Calculated properties

boron phosphide, 2D slab; HSE06; electron affinity: 4.1 eV
TaCu3Se3S (space group R3m); LDA (remark: doubtful: it includes the strain energy of another functional's geometry); formation energy from the elements: -0.4 eV atom⁻¹
PtTiSi2 (space group Pmn2_1); RPBE (remark: doubtful: it includes the strain energy of another functional's geometry); formation energy from the elements: -0.5 eV atom⁻¹
GaIn5As5P (space group Pm); LDA; average distance from P to its 4 nearest neighbors: 2.499 Å; average distance from As to its 4 nearest neighbors: 2.584 Å
PbMg (space group C2/m), (0 0 1) slab, 16.1 Å film; PBE; average DOS within approximately ±0.2 eV of the Fermi level: 0.396 states/eV per atom
NiAuSb2 (space group P-3m1), (11-20) slab, 6.3 Å film; PBE; electron work function: 4.7 eV
BPSO3 (space group P1); PBEsol; formation energy from the elements: -1.8 eV atom⁻¹
AlGaAsSb (space group R3m), (11-20) slab, 8.5 Å film; PET-OMAD-S (machine-learned potential); γ_surf: 0.5 J m⁻²
zinc blende gallium arsenide (space group F-43m), (1 1 0) slab, 16.3 Å film; PBE; electron affinity: 4.2 eV; vs experiment: electron affinity = 4.07 eV (single crystal, (110) face, photoelectric threshold minus gap)
ordered PbS0.5Se0.5 (space group P4/nmm), (1 0 0) slab, 8.6 Å film; r2SCAN; ionization potential (IP): 4.7 eV
boron nitride (space group Fmm2), 2D slab, 3 layers; optB88-vdW; ionization potential (IP): 6.0 eV
CsCl-type AlSc, indium dopant on an aluminum site, 1 in 16; RPBE; average DOS within approximately ±0.4 eV of the Fermi level: 0.521 states/eV per atom
Ba3TiMoO8 (space group R3m); PET-MAD-S 1.6 (machine-learned potential); second-order elastic constant C11: 68.22 GPa; second-order elastic constant C12: 69.35 GPa; second-order elastic constant C13: 52.20 GPa; second-order elastic constant C33: 166.9 GPa; second-order elastic constant C44: 20.41 GPa
ordered GaTe0.5Se0.5 (space group R3m), 2D slab, 2 layers; r2SCAN+D3(BJ) (remark: doubtful); ionization potential (IP): 5.0 eV
Pt2ZnNi3 (space group C2/m); PET-OMat-S (machine-learned potential) (remark: doubtful: the cell and its end members may not have kept one structure); mixing energy relative to NiZn and NiPt in the P4/mmm structure: -33.14 meV atom⁻¹
ordered Mg0.25Zn0.75O (space group Amm2), fluorine dopant on an oxygen site (next to 1 Mg and 3 Zn), 1 in 16; r2SCAN; theoretical largest energy gap near the Fermi level: 1.678 eV; theoretical HOMO-LUMO gap: 0.000 eV; vs experiment: Mg0.25Zn0.75O (alloy, wurtzite, P63mc): band gap = 3.8 eV (film, 300 K, optical absorption)